Task: estimate the r2SCAN+D3(BJ)-ATM result for orthorhombic potassium niobate.
Answer: calculated band gap 2.46 eV

Q: What does HSE06 give for MgCd3HgTe5 (R3m)?
A: The calculated band gap is 1.12 eV.

In the lab, Ga0.25Al0.75N (alloy, wurtzite, P63mc) shows a band gap of 5.25 eV (film, 300 K, deep-UV photoluminescence).
Q: What does optB88-vdW give for ordered Ga0.25Al0.75N (P-4m2) (+1% (100) biaxial strain)?
A: The calculated band gap is 3.32 eV.

As measured, Mg2Ge (Fm-3m) has a band gap of 0.54 eV (antifluorite, 298 K).
Q: What does HSE06 give for antifluorite magnesium germanide?
A: The calculated band gap is 0.52 eV.